CAuClSe (Cmcm), -1% biaxial strain in the (010) plane | SevenNet-0+D3(BJ) (machine-learned potential) (remark: doubtful: it relaxed to a cell whose proportions differ from the given one's by over 8%) | E_strain: 0.384 meV atom⁻¹ | average in-plane normal stress (+ tensile, − compressive): -0.184 GPa
RhPt4CrP (P4/mmm, tetragonal) | BEEF-vdW | density of states N(E) averaged over approximately E_F ± 0.2 eV: 1.149 states/eV per atom | electron spin polarization in an energy window around E_F: 66.00 % | highest spin moment of any atom: 2.906 Bohr magnetons
ordered K2LiAl0.5Ga0.5P2 (I222, orthorhombic), at 2 GPa | DFT (r2SCAN) | average electron effective mass: 0.71 mₑ
Al3Ag3Co2 (P4/mmm, tetragonal) | hybrid DFT (HSE06) | computed band-gap energy: 0.00 eV
Zn3SrBa3Cl14 (P31m, trigonal) | DFT (PBEsol) | ΔE_f: -1.99 eV/atom
SnGe3Se2Te2 (R3m) | DFT (LDA) | orientationally averaged effective hole mass (harmonic average): 0.223 mₑ
manganese tungsten oxide (P2/c, monoclinic) | SCAN (remark: doubtful) | average electron effective mass: 2.36 mₑ
Pd4GeSi (P4/mmm) | PBEsol+DMFT | largest paramagnetic-state d-shell local moment at long times: 0.013 Bohr magnetons | max. instantaneous d moment: 0.757 Bohr magnetons | QP mass enhancement: 1.022
TiZn2Ag4GeTe8 (C2, monoclinic) | DFT (r2SCAN) | density ρ: 5.775 g/cm^3 | average nearest-neighbor distance: 2.666 Å | lattice parameter along the a axis: 8.980 Å | length of lattice vector b: 12.14 Å | unit-cell parameter c: 8.983 Å | lattice parameter β (conventional cell): 90.01 degrees
CdCu2GeS2Se2 (C2, monoclinic) | hybrid DFT (HSE06) | lattice parameter along the a axis: 12.18 Å | length of lattice vector b: 5.650 Å | unit-cell parameter c: 5.664 Å | density ρ: 5.105 g/cm^3 | average nearest-neighbor distance: 2.336 Å | lattice parameter β (conventional cell): 117.0 degrees
NiCaF6 (R-3, rhombohedral) | hybrid DFT (HSE06) | ΔE_f: -2.52 eV/atom
PdNb2 (Fmmm, orthorhombic) | hybrid DFT (HSE06) | density of states N(E) averaged over approximately E_F ± 0.2 eV: 0.559 states/eV per atom | mean Fermi velocity ⟨v_F⟩: 6.117 10⁵ m/s | Hill shear modulus: 67.18 GPa | modulus of elasticity (Hill average): 180.9 GPa | polycrystalline Poisson's ratio ν (Hill average): 0.347 | polycrystalline P-wave velocity: 5.425 km/s
Mn6CN2 (P-31m, trigonal), at 5 GPa | DFT (PBEsol) | lattice parameter along the a axis: 4.696 Å | unit-cell parameter c: 4.319 Å | density ρ: 7.441 g/cm^3 | average nearest-neighbor distance: 1.902 Å | shortest Mn nearest-neighbour distance: 1.900 Å | distance from Mn to its farthest first-shell neighbor: 1.918 Å
Bi4Au3AgO8 (R-3m, rhombohedral) | DFT (PBEsol) | bulk elastic modulus: 103 GPa
GaAl2N3 (Amm2), on the lattice of InAl2N3 | DFT (PBEsol) | average electron effective mass: 0.19 mₑ
GaAl4P2As3 (R3m), +5.4% shear strain between [11-20] and [0001] | SevenNet-l3i5 (machine-learned potential) | E_strain: 6.147 meV atom⁻¹ | shear stress component: 1.641 GPa
CuAgF3 (Pm-3m, cubic) | DFT (LDA) | volume per atom: 11.5 Å³ per atom
WZn12 (Im-3) | HSE12s | computed band-gap energy: 0.00 eV
PbZn2Se4 (I-42m, tetragonal) | SevenNet-0 (machine-learned potential) | ΔE_f: -0.42 eV/atom
C10Br8N2 (P2_1/c, monoclinic), at 3 GPa | DD-RSH-CAM | computed band-gap energy: 4.13 eV
L12 Pt3Fe, at 10 GPa | MVS (remark: not the ground state) | magnetic moment per atom: 1.26 Bohr magnetons per atom; vs observed: Fe0.25Pt0.75 (alloy, Fm-3m) at ambient pressure: saturation moment per atom = 0.94 μB (4.2 K, magnetization)
ScGa3C3 (P63/mmc) | hybrid DFT (HSE06) | volume per atom: 12.0 Å³ per atom
PdK2 (P6/mmm, hexagonal) | DFT (r2SCAN) | ΔE_f: 0.23 eV/atom
Fe2BeSi (Fm-3m, cubic), on the lattice of CoFe2Si | DFT (PBEsol) | density of states N(E) averaged over approximately E_F ± 0.2 eV: 0.981 states/eV per atom | mean Fermi velocity ⟨v_F⟩: 3.224 10⁵ m/s | electron spin polarization in an energy window around E_F: -61.55 % | highest spin moment of any atom: 0.645 Bohr magnetons
Co7Ta2 (C2/m, monoclinic) | MACE-MPA-0 (machine-learned potential) | lowest zone-centre optic mode frequency (negative when imaginary): 76.55 cm-1
SnPb3S4 (Cmmm, orthorhombic), on the lattice of Pb3SnSe4 | DFT (PBEsol) | bulk elastic modulus: 38 GPa
MnGeI4 (C2/m, monoclinic) | r2SCAN+rVV10 | density ρ: 5.078 g/cm^3 | average nearest-neighbor distance: 2.922 Å | lattice parameter along the a axis: 13.95 Å | length of lattice vector b: 4.164 Å | unit-cell parameter c: 7.265 Å | lattice parameter β (conventional cell): 100.0 degrees
manganese(II) selenate (Cmcm, orthorhombic), -2.25% biaxial strain in the (001) plane, other dimensions held | hybrid DFT (HSE06) | magnetic moment per atom: 0.83 Bohr magnetons per atom
PtIn3 (I4/mmm) | HSE12 (remark: without LO-TO splitting) | highest Γ-point phonon frequency: 151 cm-1
ordered Sn0.75Si0.25 (Imm2, orthorhombic) | SOGGA | ΔE_f: 0.11 eV/atom
Zn3Lu4Ga (P4/mmm) | DFT (r2SCAN) | ΔE_f: -0.45 eV/atom
BaMgAgGa (R3m), at 1.5 GPa | CHGNet 0.3.0 (machine-learned potential) | volume per atom: 27.1 Å³ per atom